DFT results

formula  symmetry  system  method  remark  result  experiment
hcp Ho  -  -  r2SCAN0  -  K$_0$ 46 GPa  bulk modulus 40.2 GPa (hcp, 300 K)
clinopyroxene LiCrGe$_2$O$_6$  P2$_1$/c, #14  -  PBE  -  K$_0$ 96 GPa  -
claudetite (As$_2$O$_3$)  -  -  MS2  -  a-axis lattice constant 4.543 Å; lattice parameter b 13.476 Å; cell parameter along the c axis 6.871 Å; β 127.36 deg  a = 4.546, b = 13.001 Å (X-ray diffraction, on the paper's own axes)
Ba$_4$Ga$_4$SnSe$_{12}$  P$\bar{4}$2$_1$c, #114  -  LDA  -  calculated smallest direct gap 1.34 eV  band gap 2.16 eV (tetragonal)
SmAlO$_3$  Pnma, #62  -  PBEsol  -  formation energy -3.38 eV/atom  formation enthalpy -1790 kJ/mol, or -3.7104 eV/atom (perovskite, 298 K)
LiGaO2  Pna21  on the r2SCAN structure  QSGW  -  calculated smallest direct gap 7.78 eV  band gap 5.6 eV (orthorhombic)
γ-CuBr  -  -  LDA  -  formation energy -0.21 eV/atom  formation enthalpy -25.1 kcal/mol (sphalerite, 298 K)
β-AgI  -  -  r2SCAN+D3  -  average volume per atom 34.8 Å³/atom  volume 34.03 Å³/atom (diffraction)
ZnCr2O4  Fd-3m  -  PBEsol  the highest polar mode's  zone-centre transverse optical phonon frequency 603 cm-1  -
Dy$_3$Ga$_5$O$_{12}$  Ia$\bar{3}$d, #230  -  PBE  -  ε$_s$ 14.4  static permittivity 12.36 (two-terminal capacitance at 1 MHz)
B1 LiF  -  -  r2SCAN+D4  -  G (polycrystalline average) 59.1 GPa; tensile modulus (isotropic) 142 GPa; ν$_{iso}$ 0.200; C$_{11}$ 143 GPa; C$_{12}$ 46.8 GPa; C$_{13}$ 46.8 GPa  shear modulus 45.8 GPa (300 K, sqrt(C44(C11-C12)/2) from single-crystal constants), Young's modulus 118.64 GPa (NaCl structure, polycrystal, 298 K, Voigt-Reuss-Hill average of single-crystal constants, from single-crystal elastic constants), Poisson's ratio 0.216 (rock salt, 295 K, adiabatic, Hill average from single-crystal constants, ultrasonic pulse), C11 111.2 GPa (single crystal, 300 K, adiabatic), C12 46 GPa (cubic, single crystal, 298 K)
YB$_6$  Pm$\bar{3}$m, #221  -  PBE  -  P-wave velocity 8.64 km s⁻¹; transverse sound speed c$_T$ 4.58 km s⁻¹; Debye temperature 641 K  Debye temperature 570 K (diffraction, x-ray)
fluorite-type CoSi2  Fm-3m  -  r²SCAN  -  average volume per atom 12.5 Å³/atom  volume 12.87 Å³/atom (diffraction)
LaOs4Sb12  Im-3  -  rev-vdW-DF2  -  net magnetization 0.00 μB/atom  -
Ba2CuTeO6  C2/m  -  AM05  in its own antiferromagnetic order  net magnetization 0.00 μB/atom  -
LaRu$_4$Sb$_{12}$  Im$\bar{3}$, #204  -  r2SCAN+D3  -  average volume per atom 23.6 Å³/atom  -